Sn₃PtSe₈ (space group No. 12), under biaxial strain of +0.5% in the (001) plane by rev-vdW-DF2 -> volume 25.2 Å³/atom
tetragonal BaNi₂As₂, +1.5% axial strain in the [001] direction by MACE-MPA-0 (machine-learned potential) -> volume 20.3 Å³/atom
fcc In by LDA -> volume 24.9 Å³/atom [experiment: In (I4/mmm): volume 26.14 Å³/atom (diffraction)]
Ga₂NP (space group No. 156), under biaxial strain of -2% in the (0001) plane by PET-OMat-S (machine-learned potential) -> volume 15.6 Å³/atom
SrC2N2S2 (space group C2/c) by r²SCAN -> volume 19.2 Å³/atom [experiment: volume 19.12 Å³/atom (diffraction)]
CuSnZn₂O₄ (space group No. 12) by SevenNet-l3i5 (machine-learned potential) -> volume 13.4 Å³/atom
B2 NiSi by GGA-PBE -> volume 11.5 Å³/atom [experiment: NiSi (Pnma): volume 12.09 Å³/atom (diffraction)]
SnTi3CGe3 (space group Cm) by SevenNet-0 (machine-learned potential) (remark: doubtful: it relaxed to a cell whose proportions differ from the given one's by over 8%) -> volume 16.6 Å³/atom
TiWN2 (space group P-6m2), -1% biaxial strain in the (0001) plane by GGA-PBE -> volume 9.7 Å³/atom
B32 LiAl, 5 GPa by GGA-PBEsol -> volume 14.6 Å³/atom
Cd₃Ag₅ (space group No. 6) by SevenNet-0 (machine-learned potential) -> volume 19.3 Å³/atom
NbV (space group No. 65), under biaxial strain of +2.4% in the (010) plane by MACE-MPA-0 (machine-learned potential) -> volume 16.2 Å³/atom
NbWSe₄ (space group No. 187) by PBE+D3(BJ) -> volume 20.3 Å³/atom
Co₂InSb (space group No. 4) by r²SCAN -> volume 15.4 Å³/atom
post-perovskite MgGeO₃ (space group No. 63) by SevenNet-l3i5+D3(BJ) (machine-learned potential) -> volume 9.2 Å³/atom [experiment: MgGeO3 (C2/c): volume 10.88 Å³/atom (293 K, diffraction)]
Ni (space group Im-3m) by r²SCAN -> volume 10.6 Å³/atom [experiment: Ni (Fm-3m): volume 10.94 Å³/atom (293 K, diffraction)]
CoFeNi₂ (space group No. 47) by GGA-PBEsol (remark: not the ground state) -> volume 10.4 Å³/atom
NiAs-type BiNi (space group P63/mmc) by GGA-PBEsol -> volume 19.2 Å³/atom
ordered Nb₀.₅Ta₀.₅W (space group No. 123) by PW91 -> volume 17.0 Å³/atom
SnSi₃C₂Ge₂ (space group No. 156) by GGA-PBEsol -> volume 16.8 Å³/atom
V₆FeAu (space group No. 200) by GGA-PBEsol -> volume 13.0 Å³/atom
SnSiGe2 (space group Cm), -1% biaxial strain in the (100) plane by GGA-PBEsol -> volume 24.4 Å³/atom
Li₂CdSnS₄ (space group No. 31), under biaxial strain of +2.4% in the (001) plane by r²SCAN -> volume 23.6 Å³/atom [experiment: unstrained Li2CdSnS4 (Pmn21): volume 22.48 Å³/atom (296 K, diffraction)]
Hf₂Si₂SeS (space group No. 99), +0.5% axial strain in the [001] direction by GGA-PBE -> volume 17.7 Å³/atom